Calculated properties

| Formula | Space group | Case | lab value | Method | Remark | Result |
|---|---|---|---|---|---|---|
| monoclinic C6H8Cl2N2Pt | P2/c | - | volume 11.66 Å³/atom (296 K, diffraction) | r²SCAN+rVV10 | - | mean atomic volume 11.2 Å³/atom |
| tin sulfide (SnS2) | - | two-dimensional (2D) nanosheet, isotropic in-plane strain of +1.2% | - | LDA | without LO-TO splitting | top zone-centre optical mode 352 cm^-1 |
| HfCoGa2 | Cmcm | +2% biaxial strain in the (100) plane | - | r2SCAN | - | DOS near EF (about ±0.2 eV) 0.392 states/eV per atom; mean in-plane stress (negative in compression) 4.159 GPa |
| orthorhombic strontium magnesium silicide (SrMgSi) | Pnma | uniaxial [100] strain of +1% | - | PET-MAD-S 1.6 (machine-learned potential) | - | energy relative to the unstrained structure 0.728 meV/atom; uniaxial tensile stress (negative in compression) 0.913 GPa |
| rhombohedral tin bismuth niobium oxide (Sn2BiNbO6) | R3 | uniaxial [11-20] strain of +3% | - | r²SCAN+rVV10 | - | mh* (harmonic average over directions) 0.617 m₀; energy relative to the unstrained structure 5.302 meV/atom; uniaxial tensile stress (negative in compression) 3.377 GPa |
| Sr2PtO2F2 | I4/mmm | - | - | PBEsol | - | mean atomic volume 14.8 Å³/atom |
| trigonal Hg2 Se1 Te2 Zn1 | P3m1 | pressure: 4 GPa | - | r2SCAN | - | optical reflectivity at a wavelength of 589 nm 32.79 %; n at 589 nm 3.437; n at 193 nm 1.724; extinction coefficient at 193 nm 2.241 |
| tetragonal platinum sulfide (PtS) | P42/m | shear strain of +2.25% between the [100] and [001] directions | unstrained PtS (P42/mmc): optical gap 0.8 eV (298 K) | PBEsol | - | theoretical energy gap 0.22 eV |